Calculated properties

Ba₂B₁₀O₁₇ [P-1, #2] by r²SCAN+D4 → E_form -2.79 eV atom⁻¹
RbAuI₃ [C2/m, #12] by BLYP (remark: it relaxed far from the starting structure) → volume per atom 53.2 Å3/atom; vs lab value: volume 40.85 Å³/atom (295 K, diffraction)
hedenbergite (CaFeSi₂O₆) by B3LYP → C33 252 GPa, C44 66.0 GPa, C66 8.3 GPa
CdCl2 [R-3m] by SCAN → E_form -1.36 eV atom⁻¹; vs lab value: formation enthalpy -391.5 kJ/mol (298 K)
wurtzite-stannite Cu₂ZnSiS₄ by BLYP → volume per atom 19.5 Å3/atom; vs lab value: volume 18.26 Å³/atom (296 K, diffraction)
Bi₂Ga₄O₉ [Pbam, #55] by r²SCAN+rVV10 → lattice parameter along the a axis 7.914 angstrom, cell length b 8.276 angstrom, length of lattice vector c 5.886 angstrom; vs lab value: a = 7.64, b = 8.114, c = 5.794 Å (293 K, diffraction, on the paper's own axes)
PbO [P4/nmm, #129] by HSE06, corrected for spin-orbit coupling → calculated E_g^dir 2.71 eV; vs lab value: smallest direct gap 2.84 eV (300 K, optical absorption)
SbSBr [Pnma, #62], structure from r2SCAN with the rVV10 vdW correction by r²SCAN0 → calculated band-gap energy 3.23 eV; vs lab value: band gap 2.2 eV
Li₂PbGeS₄ [I-42m, #121] by vdW-DF2 → volume per atom 23.0 Å3/atom
Mn3Si [Fm-3m] by MS2 → local spin moment on Mn 1.02 μB; vs lab value: ordered moment 1.72 μB (single crystal, for Mn, single-crystal neutron diffraction)
Cs3Sb2I9 [P-3m1] by optB88-vdW → volume per atom 45.8 Å3/atom; vs lab value: volume 46.04 Å³/atom (diffraction)
Cr3Si-type V₃Ge by LDA → volume per atom 12.6 Å3/atom; vs lab value: volume 13.48 Å³/atom (diffraction)